Computed values

formula & symmetry & case & theory & result & observed \\
\hline
LuHfTaO$_6$ & Pc & - & PBE & net moment 0.0 μB per atom & - \\
Co$_4$Si & P-3m1 & - & r2SCAN & density 7.41 g/cm³; energy above competing phases 290 meV/atom; cohesive energy 4.62 eV/atom; states at Fermi level 0.52 per eV per atom & - \\
Cm$_2$SeF$_4$ & R-3m & - & r2SCAN & volume 16 Å³ per atom & - \\
SiO(SO$_4$) & I422 & start: r²SCAN & G₀W₀@r²SCAN & least direct gap by G0W0 from r2SCAN 10.05 eV; excess of the least direct gap over the band gap by G0W0 from r2SCAN 0.00 eV & - \\
CmBO3 & P21/m & - & r²SCAN+rVV10 & volume 12 Å³ per atom & - \\
Fr$_2$CdSnTe$_4$ & I-42m & - & HSE06 & computed least direct gap 2.14 eV & - \\
BaPrCuTe3 & Cmcm & - & PBE & energy of formation -1.3 eV per atom & - \\
NbSBr & F-43m & no spin & r²SCAN+rVV10 & density 5.12 g/cm³; cohesive energy 5.01 eV/atom; states at Fermi level 0.984 per eV per atom & - \\
Li$_2$Ni$_3$RuO$_8$ & C2/m & - & r²SCAN+U & density 5.00 g/cm³; energy above competing phases 12 meV/atom & - \\
Mg$_3$PCl$_3$ & Pm-3m & start: HSE06 & G₀W₀@HSE06 & least direct gap by G0W0 from HSE06 4.59 eV; excess of the least direct gap over the band gap by G0W0 from HSE06 0.03 eV & - \\
AgIF$_6$ & Fm-3m & - & HSE06 & computed band gap 3.6 eV & - \\
Y$_2$Rh$_3$Sn$_5$ & Cmc2$_1$ & - & PBE & volume 21 Å³ per atom & volume 20.57 Å³/atom (diffraction) \\
LuWN$_3$ & R3c & - & HSE06, on the structure from r²SCAN+rVV10, of the electrons alone, at long wavelengths & refractive index in HSE06 3.109; birefringence in HSE06 0.434 & - \\
K$_3$AlO$_3$ & C2/m & - & r2SCAN & volume 17 Å³ per atom & - \\
ThMnAsN & P4/nmm & - & r²SCAN+rVV10 & density 8.34 g/cm³; cohesive energy 5.90 eV/atom & - \\
rhombohedral BiAlO$_3$ & R3c & - & optB86b-vdW & density 8.46 g/cm³; energy above competing phases 17 meV/atom & density 8.201 g/cm³ (perovskite, from unit-cell volume) \\
AmNiBN & P4/nmm & - & r2SCAN & density 11.31 g/cm³; energy above competing phases -43 meV/atom; cohesive energy 5.43 eV/atom; states at Fermi level 0.54 per eV per atom & - \\
Cd$_2$NiO$_4$ & Fd-3m & - & r2SCAN & density 6.52 g/cm³; energy above competing phases 258 meV/atom; cohesive energy 3.47 eV/atom; states at Fermi level 0.28 per eV per atom & - \\
BaGaGe & P-6m2 & - & the RPA on formation and cohesion (on PBEsol's orbitals) & formation energy by the RPA -0.61 eV per atom; cohesive energy by the RPA 3.30 eV per atom & - \\
Na2Rh9Tl2Pb6 & P6/mmm & - & r2SCAN & computed band gap 0.0 eV & - \\
magnesium superoxide & I4$_1$/a & - & r2SCAN & density 1.55 g/cm³; energy above competing phases 425 meV/atom; cohesive energy 3.40 eV/atom & - \\
alpha-sodium antimony disulfide & - & - & HSEsol & energy of formation -0.7 eV per atom & - \\
Cs$_2$HgZnF$_6$ & R-3m & - & r2SCAN & electronic permittivity by r2SCAN 2.61 & - \\
KSb(AsO4)2 & C2/m & - & HSE06 & computed least direct gap 4.24 eV; computed band gap with spin-orbit coupling 4.08 eV & - \\
Zn$_3$W$_5$N$_8$ & R3m & - & r2SCAN & net moment 0.1 μB per atom & - \\
Hf$_2$N$_2$Te & P-3m1 & - & r2SCAN & energy of formation -1.6 eV per atom & - \\
Rb$_2$CeO$_3$ & C2/m & - & r²SCAN+rVV10 & bulk modulus 69 GPa & - \\
Hf$_2$GeO$_6$ & P2/c & - & r2SCAN & density 9.13 g/cm³; energy above competing phases 43 meV/atom; cohesive energy 6.85 eV/atom & - \\
Co$_3$Ni$_3$N$_2$ & P321 & - & PBEsol & density 8.49 g/cm³; states at Fermi level 0.98 per eV per atom & - \\
ZnCo$_2$O$_3$ & Cc & - & r2SCAN & spin polarisation of a current along its best direction 0.0 %; largest altermagnetic splitting 0.00 eV; mean altermagnetic splitting 0.000 eV; lead of the best altermagnetic order over the best other -0.2 meV per magnetic atom & - \\
CsAuClF & C2/m & - & HSE06 & net moment 0.0 μB per atom & - \\
L12 MnZn3 & Pm-3m & - & r2SCAN & bulk modulus 96 GPa & - \\